Calculated properties

According to r2SCAN, NiGa in P213 has a V/N of 12.2 Å³/atom. Experimentally, NiGa (Pm-3m) has a volume of 12.02 Å³/atom (diffraction). At the r²SCAN+rVV10 level, PbSb2O6-type SrSb2O6 in P-31m shows a V/N of 14.3 Å³/atom. Experiment gives SrSb2O6 (P-31m) a volume of 14.35 Å³/atom (294 K, diffraction).